First-principles data

r2SCAN predicts that NiO [R-3m] has a bulk modulus of 219 GPa. In experiments on NiO (R-3m), the bulk modulus is 173.3 GPa (trigonal, single crystal, 296 K, adiabatic, Hill average, ultrasonic pulse). SevenNet-l3i5 (machine-learned potential) gives PtCoSi4 [R-3m] a bulk modulus of 153 GPa. MACE-MPA-0 (machine-learned potential) gives BaPd2Bi2 [P4/mmm, tetragonal] (remark: doubtful: it relaxed to a cell whose proportions differ from the given one's by over 8%) a bulk modulus of 34 GPa. MACE-MPA-0 (machine-learned potential) predicts that cotunnite-type BaH2 has a bulk modulus of 36 GPa. MACE-MPA-0 (machine-learned potential) predicts that Zn4HfSnO8 [P2/m, monoclinic] has a bulk modulus of 152 GPa. PBEsol predicts that GeSi4C5 [I-4, tetragonal] has a bulk modulus of 214 GPa. PET-MAD-S 1.6 (machine-learned potential) gives Heusler LiAg2Sn [Fm-3m] a bulk modulus of 64 GPa. LDA predicts that MnBr2 [R-3m, rhombohedral] (remark: not the ground state) has a bulk modulus of 28 GPa. In the lab, MnBr2 (P-3m1) shows a bulk modulus of 18.7 GPa. PET-OMAD-S (machine-learned potential) gives ZrMo3C2N2 [P-3m1, trigonal] a bulk modulus of 297 GPa. LDA predicts that AuLiGa [F-43m, cubic] (on the lattice of AuZnGa) has a bulk modulus of 72 GPa. GFN1-xTB (tight binding) predicts that SiGe [Imm2, orthorhombic] has a bulk modulus of 76 GPa. PET-OMat-S (machine-learned potential) predicts that Al3AsP2 [P3m1, trigonal] has a bulk modulus of 77 GPa. Stillinger-Weber (force field) gives HgZnS2 [P3m1, trigonal] a bulk modulus of 86 GPa. SevenNet-l3i5 (machine-learned potential) gives MoNbN2 [P-6m2, hexagonal] a bulk modulus of 321 GPa. WC gives RbMgF3 [Pm-3m, cubic] (on the lattice of KMgF3) a bulk modulus of 88 GPa. MACE-MPA-0 (machine-learned potential) gives CuSnO2 [P4/nmm, tetragonal] a bulk modulus of 58 GPa. PBEsol predicts that hcp Hf [P63/mmc, hexagonal] has a bulk modulus of 122 GPa. As measured, it has a bulk modulus of 109 GPa. BLYP predicts that rock-salt TiN [Fm-3m, cubic] has a bulk modulus of 261 GPa. Experiment gives it a bulk modulus of 318 GPa (rock-salt). SevenNet-l3i5 (machine-learned potential) predicts that Al3PAsSb [Cm, monoclinic] has a bulk modulus of 62 GPa. vdW-DF-cx gives YBr [P-3m1, trigonal] (remark: doubtful: the cell is unstable against strain in DFT) a bulk modulus of 28 GPa. PBE gives rock-salt YS a bulk modulus of 94 GPa. In the lab, it shows a bulk modulus of 93 GPa (powder, high-pressure energy-dispersive XRD). MACE-MPA-0+D3(BJ) (machine-learned potential) gives SnO2 [Fd-3m] a bulk modulus of 65 GPa. As measured, SnO2 (P42/mnm) has a bulk modulus of 205 GPa. PET-OMat-S (machine-learned potential) gives Sc3CoBC3 [Cm, monoclinic] a bulk modulus of 164 GPa. PET-MAD-S 1.6 (machine-learned potential) predicts that RuBi2 [Pnnm] (on the lattice of RuSb2) has a bulk modulus of 178 GPa. PBE gives cubic perovskite GeTiO3 a bulk modulus of 181 GPa. PET-OMAD-S (machine-learned potential) gives Ca5Cl2Br8 [P4/n, tetragonal] (on the lattice of Sr5Cl2Br8) a bulk modulus of 17 GPa. PBEsol gives hcp Cu a bulk modulus of 165 GPa. When Cu (phase not stated) is measured, the bulk modulus is 137 GPa (measurement temperature between 1 and 300 K). PBE gives CuAlSiSe4 [I-4] a bulk modulus of 41 GPa. PET-MAD-S 1.6 (machine-learned potential) predicts that TaNbMo2 [P2/m, monoclinic] has a bulk modulus of 154 GPa. rigid-ion Morse (force field) predicts that B4 MgO has a bulk modulus of 115 GPa. As measured, MgO (rocksalt, Fm-3m) has a bulk modulus of 161.6 GPa (single crystal, ultrasonic resonance). SevenNet-l3i5 (machine-learned potential) gives Hf3Mo3C4Si2 [P-3m1, trigonal] a bulk modulus of 210 GPa. PBEsol gives Ru [Fm-3m, cubic] a bulk modulus of 342 GPa. When Ru (P63/mmc) is measured, the bulk modulus is 320.8 GPa (300 K).